Calculated properties

At the revM06 level, SiP (P-3m1) (+1% biaxial strain in the (0001) plane) shows a calculated electronic band gap of 2.13 eV. In experiments on unstrained SiP (Cmc21), the band gap is 1.71 eV.
According to PBEsol, N3YZn3 (P63/mmc) has a Debye characteristic temperature from elastic data of 533.2 K.
According to r2SCAN+D3(BJ)-ATM, BeMg3S3Se (R3m) (remark: doubtful) has an electron effective mass of 0.42 m_0.
According to r2SCAN, Al4PtSi (P4/mmm) has a near-Fermi-level density of states (DOS, window half-width ≈ 0.2 eV) of 0.240 states/eV per atom.
At the r2SCAN-L level, C3Ge2Si5 (I-4m2) (under biaxial strain of -1.6% in the (001) plane) shows a mean atomic volume of 13.8 Å³/atom.
At the PET-OMat-S (machine-learned potential) level, Pt7Ni (Fm-3m) (remark: without LO-TO splitting) shows a highest phonon wavenumber at q = 0 (without LO–TO splitting) of 196 cm^-1.
According to N12-SX, MgSe3Si (R-3) has a calculated electronic band gap of 1.65 eV.
At the HISS+SOC level, SrLaAg2Ge2 (P-3m1) shows a calculated electronic band gap of 0.00 eV.
According to HSE06, hafnium germanate (HfGeO4) (Cmmm) ((001)-plane biaxial strain: +3%, cell clamped out of plane) has a calculated Eg^dir of 3.117 eV.
At the TPSS level, CaNPtSi (P4/nmm) shows a heat of formation of -1.05 eV per atom.
According to r2SCAN0, BaHP (R3m) has a calculated Eg^dir of 2.821 eV.
At the GFN1-xTB (tight binding) level, WMo2S5Te (P3m1) (remark: doubtful: it relaxed to a cell whose proportions differ from the given one's by over 8%) shows an incompressibility of 68 GPa.
At the AM05 level, Cu2ZnSiS4 (Pmn21) (+2.25% uniaxial strain along [001]) shows a mean atomic volume of 17.9 Å³/atom. Measurements on unstrained Cu2ZnSiS4 (Pmn21) find a volume of 18.26 Å³/atom (296 K, diffraction).
At the PBEsol level, K2Na2STe (P4mm) shows an electron effective mass of 0.25 m_0.
At the PBEsol level, Cd2Cl8PdRb2 (C2/m) shows a ⟨ε∞⟩ of 3.545 and an orientationally averaged refractive index in the long-wavelength limit of 1.883.
At the r2SCAN level, AsSeTlZn (R3m) shows a ρ_calc of 6.539 g/cm^3, an average nearest-neighbor distance ⟨dNN⟩ of 2.519 Å, a length of lattice vector a of 4.251 Å, a cell length c of 20.63 Å and a mean Tl-site bond distance (CN = 4) of 2.659 Å.
At the optB86b-vdW level, H6Li2O6Pt (P-3) shows a calculated electronic band gap of 2.72 eV.
At the PBEsol level, AuFRaTe (P4/nmm) (remark: without LO-TO splitting) shows a highest phonon wavenumber at q = 0 (without LO–TO splitting) of 220 cm^-1.
At the optB88-vdW level, AlCZr2 (R3m) (cell parameters taken from Ti2AlC) shows a near-Fermi-level density of states (DOS, window half-width ≈ 0.2 eV) of 0.681 states/eV per atom and a Fermi-surface average of vF of 3.112 10⁵ m/s.
According to r2SCAN, BrCl3Fr6H2 (Cm) (under biaxial strain of -3% in the (100) plane) has a length of lattice vector a of 26.61 Å, a b lattice parameter of 4.794 Å, a cell length c of 8.308 Å, a ρ_calc of 5.035 g/cm^3, an average nearest-neighbor distance ⟨dNN⟩ of 3.424 Å and a smallest first-neighbour distance of chlorine of 3.524 Å.
At the HSE06+D3(BJ) level, MoNbS6V (Cm) (under biaxial strain of -1% in the (001) plane) shows a near-Fermi-level density of states (DOS, window half-width ≈ 0.2 eV) of 0.042 states/eV per atom, a strain energy per atom of 3.185 meV/atom and an average in-plane normal stress (+ tensile, − compressive) of -3.097 GPa.
According to GFN1-xTB (tight binding), C6NbTi5 (P-3m1) has a softest optical mode frequency at q = 0 (negative if unstable) of 96.56 cm^-1.
At the r2SCAN level, LaMg (Imma) shows a ρ_calc of 4.396 g/cm^3, an average nearest-neighbor distance ⟨dNN⟩ of 3.221 Å, a length of lattice vector a of 3.881 Å, a b lattice parameter of 5.667 Å, a cell length c of 11.21 Å and a mean Mg-site bond distance (CN = 2) of 2.990 Å.
According to SOGGA, Se4SnTi (P2221) has a mean atomic volume of 27.2 Å³/atom.